Computed values

Within DD-RSH-CAM with spin-orbit coupling, CsBiGeS4 (P21/c) (after r2SCAN+rVV10 structural relaxation) is found to have a calculated band gap of 2.69 eV. As measured, CsBiGeS4 (monoclinic) has a band gap of 2.28 eV.
Ag2PdO2 (Immm) was studied in B3LYP, where its calculated band gap equals 1.24 eV.
Within B3LYP, chalcopyrite CdSiAs2 (I-42d) is found to have a calculated band gap of 1.27 eV. Experiment gives CdSiAs2 (I-42d) a band gap of 1.52 eV.
Within r2SCAN0, SrB6 (Pm-3m) is found to have a calculated band gap of 1.13 eV. Experimentally, it has a band gap of 1.0 eV (cubic hexaboride (CaB6 type), 20 K, ARPES).